## rhombohedral Ga4Al3Sb7 (space group R3m, #160)
PBEsol results
calculated smallest valence-to-conduction band gap at the same k-point: 0.334 eV

## hexagonal BN, uniaxial strain ε = +1.6% along [1-100]
LDA results
calculated smallest valence-to-conduction band gap at the same k-point: 3.337 eV
expt.: BN (hexagonal (layered), P63/mmc): smallest direct gap = 6.42 eV (film, 300 K, photocurrent excitation spectroscopy)

## tetragonal HgF (space group I4/mmm, #139)
vdW-DF results
calculated smallest valence-to-conduction band gap at the same k-point: 2.468 eV

## rutile TiO2 (space group P4_2/mnm, #136), under an applied pressure of 5 GPa
PBEsol results
calculated smallest valence-to-conduction band gap at the same k-point: 1.816 eV
expt.: TiO2 (rutile, P42/mnm) at ambient pressure: smallest direct gap = 3.2 eV

## rhombohedral Ba2PCl (space group R-3m, #166), biaxially strained by +1.5% in the (10-10) plane
PBEsol results
calculated smallest valence-to-conduction band gap at the same k-point: 1.055 eV

## Ga3Al2Sb5 (space group R3m)
PBE0 results
calculated smallest valence-to-conduction band gap at the same k-point: 1.288 eV
expt.: Al0.4Ga0.6Sb (alloy, F-43m): band gap = 1.16 eV (300 K, cast ingot, p-type 8.6e17 to 2.8e18 cm-3, optical)

## trigonal ScInAlN3 (space group P3m1, #156)
GW (G0W0@PBE) results
calculated smallest valence-to-conduction band gap at the same k-point: 3.478 eV

## fluorite CaF2
HSE06 results
calculated smallest valence-to-conduction band gap at the same k-point: 9.407 eV
expt.: smallest direct gap = 11.7 eV (fluorite, single crystal, Γ15-Γ1 interband transition, above exciton peak, reflection spectra)